Calculated properties

Within r2SCAN, Rb3K2AgO2Te (space group P-4m2) (remark: doubtful) is found to have a hole eff. mass (directional harmonic avg.) of 2.132 m₀. Within PBEsol+D3(BJ), Zn4SSe2Te (space group R3m) is found to have a hole eff. mass (directional harmonic avg.) of 0.249 m₀. Within r2SCAN, LaTaN2Se (space group P4mm) is found to have a hole eff. mass (directional harmonic avg.) of 0.423 m₀. Rb3La3S3Te2Se (space group Cm) was studied in r2SCAN, where its hole eff. mass (directional harmonic avg.) equals 0.775 m₀. Within r2SCAN, Ba4SiGe3O12 (space group P1) is found to have a hole eff. mass (directional harmonic avg.) of 4.121 m₀, a Voigt–Reuss–Hill shear modulus of 27.36 GPa, a Hill Young's modulus EH of 70.78 GPa, a highest phonon frequency at q = 0 for the cell used in the calculation of 1003 cm^-1, a BaSiO3–BaGeO3 mixing energy (P212121 endmembers as reference) of 2.218 meV per atom and a Poisson's ratio (Voigt–Reuss–Hill average) of 0.294. Within vdW-DF3-opt1, BeMg3SeTe3 (space group Cm) is found to have a hole eff. mass (directional harmonic avg.) of 0.500 m₀. Within TASK, Cd5SSe2Te2 (space group R3m) is found to have a hole eff. mass (directional harmonic avg.) of 0.341 m₀. Within r2SCAN, CdHgSTe (space group Cm) (remark: doubtful: the gap is so narrow that the bands may be inverted) is found to have a hole eff. mass (directional harmonic avg.) of 0.084 m₀. Ca2PdO4 (space group Cmmm) was studied in vdW-DF3-opt1 (remark: doubtful), where its hole eff. mass (directional harmonic avg.) equals 1.581 m₀. Within TASK, CsGeSe3 (space group P-1) (remark: doubtful) is found to have a hole eff. mass (directional harmonic avg.) of 1.905 m₀. Within r2SCAN, Li2ZnBrCl3 (space group Cm) (remark: doubtful) is found to have a hole eff. mass (directional harmonic avg.) of 1.916 m₀. CaAgSb (space group P6_3mc) was studied in MGGAC, where its hole eff. mass (directional harmonic avg.) equals 0.201 m₀. As measured, CaAgSb (Pnma) has a hole mass of 0.5 m_e (polycrystal, 323 K, Seebeck and Hall data). Within PBEsol, Rb2HfCl4Br2 (space group I4/mmm) (remark: doubtful) is found to have a hole eff. mass (directional harmonic avg.) of 1.311 m₀. Within PBEsol, CuIrSnS4 (space group Imma) is found to have a hole eff. mass (directional harmonic avg.) of 0.619 m₀, a Voigt–Reuss–Hill shear modulus of 48.06 GPa, a Hill Young's modulus EH of 124.0 GPa, a Poisson's ratio (Voigt–Reuss–Hill average) of 0.290 and an aggregate compressional wave velocity VP of 5.004 km s⁻¹. ScSbO4 (space group Cmmm) was studied in r2SCAN, where its hole eff. mass (directional harmonic avg.) equals 1.688 m₀, its Voigt–Reuss–Hill shear modulus equals 100.3 GPa, its Hill Young's modulus EH equals 256.7 GPa, its Poisson's ratio (Voigt–Reuss–Hill average) equals 0.280 and its aggregate compressional wave velocity VP equals 7.825 km s⁻¹. Tl2SCl4IBr (space group I4mm) was studied in r2SCAN, where its hole eff. mass (directional harmonic avg.) equals 0.779 m₀. CaMn3O6 (space group R3) was studied in LDA, where its hole eff. mass (directional harmonic avg.) equals 3.432 m₀ and its maximum local spin moment equals 4.464 μB. Within HSE06, Na2MnSnSe4 (space group I-4) (remark: doubtful: it relaxed to a cell whose proportions differ from the given one's by over 8%) is found to have a hole eff. mass (directional harmonic avg.) of 0.834 m₀ and a maximum local spin moment of 4.533 μB. Zn3MoN4 (space group I-42m) was studied in PBEsol (remark: doubtful), where its hole eff. mass (directional harmonic avg.) equals 0.796 m₀. Within r2SCAN, SrYCuSe3 (space group Cmcm) is found to have a hole eff. mass (directional harmonic avg.) of 0.528 m₀. AgInS2O8 (space group C2/m) was studied in PBEsol (remark: doubtful), where its hole eff. mass (directional harmonic avg.) equals 3.909 m₀. NaInS2 (space group P3m1) was studied in LDA (remark: doubtful), where its hole eff. mass (directional harmonic avg.) equals 0.672 m₀. Within PBEsol, Zr3Pt3Ge2C (space group I-4m2) is found to have a hole eff. mass (directional harmonic avg.) of 0.298 m₀, a Voigt–Reuss–Hill shear modulus of 35.43 GPa, a Hill Young's modulus EH of 99.05 GPa, a C11 of 230.3 GPa and a C12 of 105.5 GPa. Within rev-vdW-DF2, ZnSiSb2 (space group I-42d) is found to have a hole eff. mass (directional harmonic avg.) of 0.056 m₀, a Voigt–Reuss–Hill shear modulus of 29.15 GPa, a Hill Young's modulus EH of 73.08 GPa, a C11 of 76.83 GPa, a C12 of 35.78 GPa and a C13 of 35.99 GPa. LiAgSc2S4 (space group I-4) was studied in TASK, where its hole eff. mass (directional harmonic avg.) equals 2.296 m₀. Within MS-B86bl, CsRbCaBrI3 (space group Imm2) (remark: doubtful) is found to have a hole eff. mass (directional harmonic avg.) of 2.377 m₀. Within PBEsol, Sr2AsCl (space group R-3m) is found to have a hole eff. mass (directional harmonic avg.) of 0.562 m₀, a Voigt–Reuss–Hill shear modulus of 18.87 GPa, a Hill Young's modulus EH of 47.06 GPa, a C11 of 64.79 GPa and a C12 of 20.85 GPa. Within r2SCAN, Cu2HfBr6 (space group R-3) (remark: doubtful) is found to have a hole eff. mass (directional harmonic avg.) of 1.446 m₀. Within r²SCAN+D3(BJ)-ATM, Mg3ScGaO6 (space group R3m) is found to have a hole eff. mass (directional harmonic avg.) of 1.314 m₀. Bi4P2Se3 (space group P-3m1) was studied in LDA (remark: doubtful: the gap is so narrow that the bands may be inverted), where its hole eff. mass (directional harmonic avg.) equals 0.375 m₀. Within LDA, AgCuAl2S4 (space group I-42m) is found to have a hole eff. mass (directional harmonic avg.) of 0.512 m₀, a Voigt–Reuss–Hill shear modulus of 28.57 GPa, a Hill Young's modulus EH of 77.61 GPa, a C11 of 116.1 GPa and a C12 of 82.64 GPa. Within r2SCAN, KClF2 (space group R-3m) (remark: doubtful) is found to have a hole eff. mass (directional harmonic avg.) of 3.376 m₀.